Computed values

compound & space group & case & theory & V/N [Å³/atom] & lab value \\
\hline
Ga2TeS & R3m & - & OFR2 & 21 & - \\
Mg3HgS3Te & Pmm2 & - & r2SCAN & 26 & - \\
GeSn & Pmna & - & GFN1-xTB (tight binding) & 28 & - \\
BeZn3Te4 & P-43m & - & PET-OMAD-S+D3(BJ) (machine-learned potential) & 25 & - \\
Zr3C2 & P-3m1 & -0.75% biaxial strain parallel to (11-20) & r2SCAN & 16 & - \\
NaBiTi2O6 & Imm2 & - & r2SCAN+D3(BJ)-ATM & 11 & - \\
Rh5Co & P4/mmm & at a pressure of 6 GPa & PBEsol & 13 & - \\
CsScTe2 & Ama2 & - & PET-OMAD-S (machine-learned potential) & 48 & - \\
CuAu-I-type MnPd & - & uniaxial strain ∥ [001]: +1% & HSE06 & 16 & unstrained MnPd (P4/mmm): volume = 14.84 Å³/atom (diffraction) \\
LiZnPO4 & I-4 & uniaxial strain ∥ [100]: +0.5% & PBEsol & 12 & unstrained LiZnPO4 (Cc): volume = 11.97 Å³/atom (diffraction) \\
TaIrCu4 & F-43m & - & BLYP & 13 & - \\
NbTiSb & P4/nmm & - & r2SCAN+D3(BJ)-ATM & 19 & - \\